DFT results

With rSCAN, we obtain for ScZnGe in P-62m a V/N of 17.3 Å^3/atom.
With SevenNet-0 (machine-learned potential), we obtain for half-Heusler HfNiSi (ε_biax = +1.5% in the (001) plane) a V/N of 16.6 Å^3/atom.
Calculations on tetragonal HfTiS4 in #119 (ε_biax = +1.5% in the (100) plane) with PET-OMat-S (machine-learned potential) yield a V/N of 22.8 Å^3/atom.
Calculations on hexagonal Ga2TeSe in #187 (-1.6% strain applied along the [1-100] axis) with PBEsol+D3(BJ) yield a V/N of 25.5 Å^3/atom.
Calculations on trigonal In5AlN6 in #156 (ε_biax = +1.5% in the (0001) plane) with DFT-PBE yield a V/N of 15.4 Å^3/atom.
With DFT-PBE, we obtain for rhombohedral BaLaSn2O6 in #155 (under an applied pressure of 3 GPa) a V/N of 14.8 Å^3/atom.
With PET-MAD-S 1.6 (machine-learned potential), we obtain for hexagonal ZrTaN2 in #187 (-0.75% strain applied along the [11-20] axis) a V/N of 11.1 Å^3/atom.
Calculations on 1T-titanium diselenide in #164 (under an applied pressure of 3 GPa) with r²SCAN+D3(BJ) yield a V/N of 20.4 Å^3/atom. Experimentally, TiSe2 (P-3m1) at ambient pressure has a volume of 21.60 Å³/atom (diffraction).
With DFT-PBEsol, we obtain for Ta in Im-3m (at 8 GPa) a V/N of 17.1 Å^3/atom. As measured, Ta (Im-3m) at ambient pressure has a volume of 18.06 Å³/atom (diffraction).
With DFT-PBEsol, we obtain for hexagonal zinc(II) oxide in #186 a V/N of 11.8 Å^3/atom.
With DFT-PBE, we obtain for SnSi7C8 in Pm (-1.5% biaxial strain in the (001) plane) a V/N of 10.9 Å^3/atom.
Calculations on monoclinic V4CdO8 in #12 with PBE+U yield a V/N of 13.2 Å^3/atom.
Calculations on orthorhombic CoNiGeSi in #25 with SevenNet-l3i5 (machine-learned potential) yield a V/N of 12.3 Å^3/atom.
Calculations on monoclinic Hg4GeS6 in #9 (ε_biax = +0.75% in the (001) plane) with PET-OMAD-S+D3(BJ) (machine-learned potential) yield a V/N of 22.5 Å^3/atom.
With DFT-PBE, we obtain for rhodochrosite (manganese(II) carbonate) in #167 (ferromagnetic (0001) sheets with alternating magnetization) a V/N of 10.6 Å^3/atom. Experiment gives MnCO3 (R-3c) a volume of 10.28 Å³/atom (diffraction).
With SevenNet-0 (machine-learned potential), we obtain for tetragonal perovskite strontium hafnate a V/N of 13.9 Å^3/atom.